Simulation summary

Task: estimate the r²SCAN+rVV10 result for Nb3Ge2 (P4/mbm).
Answer: elastic shear modulus 99 GPa and E 254 GPa

Task: estimate the DFT (r2SCAN) result for SrRh2Al10 (Cmcm).
Answer: elastic shear modulus 77 GPa and E 188 GPa

Task: estimate the r²SCAN+U result for BaY2ZnO5 (Pnma) (no spin).
Answer: elastic shear modulus 67.9 GPa and E 175 GPa

Q: What does DFT-PBEsol give for TiNiGa (P-62m)?
A: The elastic shear modulus is 62 GPa and the E is 166 GPa.

Q: What does DFT (r2SCAN) give for L12 LiAu3?
A: The elastic shear modulus is 24 GPa and the E is 66 GPa.

Q: What does r²SCAN+U give for RaCaCu2O4 (P4/mmm)?
A: The elastic shear modulus is 66 GPa and the E is 167 GPa.

Task: estimate the DFT (r2SCAN) result for MgIn2N2 (R-3m).
Answer: elastic shear modulus 63 GPa and E 160 GPa

Task: estimate the r²SCAN+D4 result for HgHfS2 (R-3m).
Answer: elastic shear modulus 17 GPa and E 43 GPa

Task: estimate the r²SCAN+rVV10 result for MnP-type ZrTe (Pnma).
Answer: elastic shear modulus 51 GPa and E 130 GPa

Task: estimate the DFT-PBEsol result for Sc10Ga3Sb3 (P-62m).
Answer: elastic shear modulus 56 GPa and E 137 GPa

Q: What does DFT-PBEsol give for α2-Ti3Al?
A: The elastic shear modulus is 63 GPa and the E is 161 GPa.
Experimentally, it has a shear modulus of 59 GPa and a Young's modulus of 145 GPa (polycrystal, 298 K, stoichiometric binary).

Task: estimate the DFT (r2SCAN) result for CaZr(AsO4)2 (I-4m2).
Answer: elastic shear modulus 66 GPa and E 173 GPa

Task: estimate the DFT (r2SCAN) result for Ti3Ag2 (I4/mmm).
Answer: elastic shear modulus 36 GPa and E 97 GPa

Q: What does DFT (r2SCAN) give for Pr7Pt3 (P63mc)?
A: The elastic shear modulus is 16 GPa and the E is 45 GPa.

Task: estimate the DFT (r2SCAN) result for Sc3RuC4 (Immm).
Answer: elastic shear modulus 120 GPa and E 299 GPa

Task: estimate the DFT (r2SCAN) result for Mn4RhS8 (C2/m).
Answer: elastic shear modulus 39 GPa and E 97 GPa